Benchmark for ThMoB4 (Cmmm)

### Volume
| source | value | notes |
|---|---|---|
| lab | 11.35 Å³/atom | diffraction |
| DFT (PBEsol) | 11.12 Å³/atom | calculated |
| SevenNet-0 (machine-learned potential) | 11.43 Å³/atom | calculated |
| DFT (PBE) | 11.36 Å³/atom | calculated |
| PET-MAD-S 1.6 (machine-learned potential) | 11.2 Å³/atom | calculated |
| DFT (r2SCAN) | 11.39 Å³/atom | calculated |

### Density
| source | value | notes |
|---|---|---|
| lab | 9.05 g/cm³ | X-ray density, X-ray diffraction |
| DFT (PBE) | 9.04 g/cm³ | calculated |
| DFT (r2SCAN) | 9.02 g/cm³ | calculated |
| DFT (PBEsol) | 9.24 g/cm³ | calculated |